Benchmark for KAs4O6I (P6/mmm)

Lattice constant a: calculated: GGA-PBE 5.366 Å; HSE06 hybrid DFT 5.289 Å; GGA-PBEsol 5.285 Å; r2SCAN meta-GGA 5.295 Å | measured: 5.281 Å (X-ray diffraction)
Volume: calculated: DFT-LDA 17.34 Å³/atom; r2SCAN meta-GGA 18.75 Å³/atom; SCAN+rVV10 18.19 Å³/atom; vdW-DF3-opt2 18.44 Å³/atom; MS2 18.79 Å³/atom; optB86b-vdW 18.44 Å³/atom; HSE06 hybrid DFT 19.16 Å³/atom; SevenNet-l3i5 (machine-learned potential) 20.02 Å³/atom; r²SCAN+rVV10 18.1 Å³/atom; GGA-PBEsol 18.49 Å³/atom; GGA-PBE 19.95 Å³/atom; MACE-MPA-0 (machine-learned potential) 20.1 Å³/atom; rev-vdW-DF2 18.66 Å³/atom; PET-OMAD-S (machine-learned potential) 18.79 Å³/atom | measured: 18.35 Å³/atom (diffraction); 18.45 Å³/atom (diffraction)
Lattice constant c: calculated: HSE06 hybrid DFT 9.488 Å; GGA-PBE 9.592 Å; GGA-PBEsol 9.144 Å; r2SCAN meta-GGA 9.265 Å | measured: 9.157 Å (diffraction)